Calculated properties

WSTe, Sb substituting for Te in a sheet, 25% Sb | PBEsol | calculated largest gap near E_F 0.863 eV | calculated E_gap (HOMO-LUMO) 0.000 eV
zinc silicon nitride (ZnSiN2) (R3m, #160), neutral interstitial lithium atom, periodic cell with 28 atoms | PBE | maximum displacement of a host atom from its unrelaxed position 2.015 Å
TaCuS3 (001) surface (Pnma, #62), 17.5 Å thick film | PBEsol | IP 5.54 eV
D023 zirconium trialuminide | PET-OMAD-S (machine-learned potential) | cell volume per atom 17.0 Å3/atom [lab value: volume = 17.26 Å³/atom (diffraction)]
PtLaSb (F-43m, #216), tin incorporated on the antimony sublattice, 1/8 substitution | PET-OMAD-S (machine-learned potential) | energy of substitution 0.45 eV
SnGeSi (11-20) surface (P3m1, #156), H-terminated 6.2 Å slab | optB86b-vdW | electron affinity χ 3.49 eV
BiSi2NbO8 (I-4m2, #119) | LAK | calculated largest gap near E_F 1.381 eV | calculated E_gap (HOMO-LUMO) 1.381 eV
CdI2 (R-3m), sheet, 3 layers | PBE+D3(BJ) | IP 6.24 eV
Rh3Si2 (0001) surface (P-3m1, #164), 15.1 Å thick film | optB88-vdW | electronic DOS in a window of about ±0.2 eV centered on the Fermi energy 0.451 states/eV per atom
cubic sodium tantalate (Pm-3m, #221) | SevenNet-0 (machine-learned potential) | cell volume per atom 12.6 Å3/atom [lab value: volume = 12.15 Å³/atom (diffraction)]
CuCo2S4 (Fd-3m) | LDA | cell volume per atom 14.2 Å3/atom [lab value: volume = 15.14 Å³/atom (diffraction)]
MgO (Pm-3n), (001) surface, 3.8 Å film | PBE | work function φ 4.02 eV [lab value: MgO (Fm-3m): work function = 4.4 eV]
SnPbSSe (R3m, #160), neutral selenium vacancy, 28-atom supercell, elemental reference states | PET-MAD-S 1.6 (machine-learned potential) | E_f 2.09 eV
BiSbSeTe2 (R3m, #160), sheet, 1-layer | PBE+D3(BJ) (remark: doubtful) | electron affinity χ 4.68 eV
ZrTiGe2Si2 (F222) | LDA | electronic DOS in a window of about ±0.4 eV centered on the Fermi energy 0.363 states/eV per atom
Be2ZnCd3Te6 (P1) | PBEsol | E_form -0.35 eV per atom
SnPbSeTe (P4/nmm), (100) surface, 4.4 Å film | LDA | IP 4.78 eV
alpha-antimony telluride, neutral tellurium vacancy (3-fold site), biaxial ε_∥ = +2% on (0001), 35 atoms/cell | HSE06@PBE | calculated largest gap near E_F 0.281 eV | calculated E_gap (HOMO-LUMO) 0.281 eV [lab value: undoped Sb2Te3 (layered quintuple-layer structure, R-3m): band gap = 0.2 eV (scanning tunneling spectroscopy)]
MnSb2Se4 (P-1), neutral Se vacancy (site 4 of 4), 28-atom cell, from the pure elements | PET-OMat-S (machine-learned potential) (remark: not the ground state; doubtful: it includes the strain energy of another functional's geometry) | E_f 1.61 eV
tetragonal BaNi2As2 (I4/mmm), (100) surface, 8.3 Å film | PBEsol | calculated band gap 0.00 eV [lab value: bulk BaNi2As2 (I4/mmm): band gap = 0 eV (metallic, no gap)]
PdTa2S3Te2Se, sheet | PBEsol (remark: doubtful: it includes the strain energy of another functional's geometry) | mixing enthalpy ΔH_mix with respect to PdTa2S3Se3 and PdTa2S3Te3 in the same 2D structure 2.190 meV/atom
CaAlSi, (11-20) film, about 10 Å thick (on the ordered crystal's own axes) | MS2 | work function φ 4.29 eV
FeMnGe4 (I422, #97) | PBE | cell volume per atom 14.6 Å3/atom
zincblende cadmium selenide (110) surface, 8.8 Å thick film | PBE | surface energy σ 0.26 J/m2
Ge5Si (010) surface (Imm2, #44), H-terminated 18.0 Å slab | PBE | electron affinity χ 3.79 eV
iron (Fe) (Fm-3m, #225), (111) slab, 7.9 Å thick film | MEAM (force field) | surface energy σ 2.06 J/m2 [lab value: Fe (phase not stated): mean surface energy = 2.1 J/m² (generally measured just below melting point)]
NbTaN2 (P-6m2, #187), neutral niobium vacancy, periodic cell with 36 atoms | r2SCAN | electronic DOS in a window of about ±0.4 eV centered on the Fermi energy 0.178 states/eV per atom
AlAu2, (110) film, thickness ≈ 9 Å | SCAN | work function φ 4.89 eV
TiNbO4 (Cmmm), (010) surface, 6.8 Å film | r2SCAN | calculated band gap 0.00 eV
SnSb2Te4, phosphorus incorporated on the tellurium sublattice (6-fold site) in a sheet, with 6.25% phosphorus | PBE | z_max − z_min of the atomic positions 11.02 Å | average nearest-neighbor distance at the 6-coordinate dopant site 2.945 Å | change in the in-plane area per atom -1.299 %
Ti3HfO8 (P2/m, #10), nitrogen incorporated on the oxygen sublattice (site 1 of 4), with 12.5% nitrogen | LDA | cell spin magnetic moment 0.987 Bohr magnetons | maximum site-projected spin moment 0.517 Bohr magnetons
NbAl (P-6m2), (11-20) surface, 8.8 Å film | PBEsol (remark: doubtful) | electronic DOS in a window of about ±0.2 eV centered on the Fermi energy 0.885 states/eV per atom